When In₂Mg₂O₅ (P6₃/mmc) is calculated with MACE-MPA-0 (machine-learned potential), the average volume per atom is 13.4 Å³/atom.
When ScY₃O₆ (R3) (uniaxial strain ε = +1.6% along [0001]) is calculated with HSE, the mean lateral strain ε_lat is -0.360 %.
We ran r²SCAN on YMn2SnSi (I4mm) and found that its DOS near EF (about ±0.4 eV) is 0.503 states/eV per atom and its largest local spin magnetic moment μ_spin is 2.609 μ_B.
We ran BEEF-vdW on In₂Co₂Ir₂FeMn (P-4m2) and found that its DOS near EF (about ±0.2 eV) is 0.402 states/eV per atom, its spin polarization around the Fermi energy is 6.62 % and its largest local spin magnetic moment μ_spin is 3.465 μ_B.
We ran HSE on KMoOsO6 (P312) and found that its computed VBM–CBM gap is 1.27 eV.
When MoNi3Si5 (P3m1) is calculated with AM05 (remark: doubtful: it includes the strain energy of another functional's geometry), the formation energy is -0.36 eV atom⁻¹.
When Al₅Mn₂Mo (I4/mmm) (uniaxial strain ε = -3% along [100]) is calculated with HSEsol, the computed VBM–CBM gap is 0.00 eV.
We ran DFT-LDA on CoGeF₄ (Pmn2₁) and found that its largest local spin magnetic moment μ_spin is 2.622 μ_B.
We ran LAK on AgAuPbO2 (C2/c) and found that its orientationally averaged effective hole mass (harmonic average) is 0.610 m₀.
We ran r²SCAN on AgCu₃Ge₂S₄Se₂ (P1) and found that its average volume per atom is 20.3 Å³/atom.
When Zn₂MoTi₃ (Cmmm) is calculated with r²SCAN, the mass per unit volume is 6.622 g/cm3, the mean nearest-neighbour distance is 2.679 angstrom, the unit-cell parameter a is 4.404 angstrom, the unit-cell edge length b is 13.05 angstrom, the c is 3.231 angstrom and the avg. NN distance at the Zn site (14 neighbors) is 2.909 angstrom.
When CdHg3Zn4S8 (P3m1) is calculated with GGA-PBEsol, the computed direct gap Eg,dir is 0.296 eV.
When HfFeZn4 (F-43m) is calculated with vdW-DF2 (remark: doubtful: it includes the strain energy of another functional's geometry), the formation energy is -0.02 eV atom⁻¹.
When Cu₁₀PtNi₅ (Cmmm) is calculated with TM, the computed VBM–CBM gap is 0.00 eV.
When MgPt₃ (I4/mmm) is calculated with r²SCAN, the average volume per atom is 15.4 Å³/atom. Experiment gives MgPt3 (P4/mmm) a volume of 14.00 Å³/atom (diffraction).
We ran rVV10 on C₂H₁₂B₂N₂ (P2₁/c) (remark: doubtful) and found that its effective mass of electrons is 1.36 m₀.